GAM run on Al2Zn2MgBa in P-3m1 finished: volume = 22.8 Å³ per atom
rVV10 run on MgCu2GeSe3Te in Cm finished: volume = 25.3 Å³ per atom
SevenNet-l3i5 (machine-learned potential) run on rhombohedral CuScO2 finished: volume = 13.0 Å³ per atom [measured: volume = 12.75 Å³/atom (diffraction)]
SevenNet-0 (machine-learned potential) run on Sr3BaO4 in Pm-3m finished: volume = 18.9 Å³ per atom
DFT (PBEsol) run on Ga6InP7 in R3m, at a pressure of 2 GPa finished: volume = 20.4 Å³ per atom
DFT (PBEsol) run on SrPb2Te3 in Immm finished: volume = 34.5 Å³ per atom
SOGGA run on SnCrO4 in Cmmm finished: volume = 10.8 Å³ per atom
DFT (PBEsol) run on Co3Ge in Pm-3m finished: volume = 10.7 Å³ per atom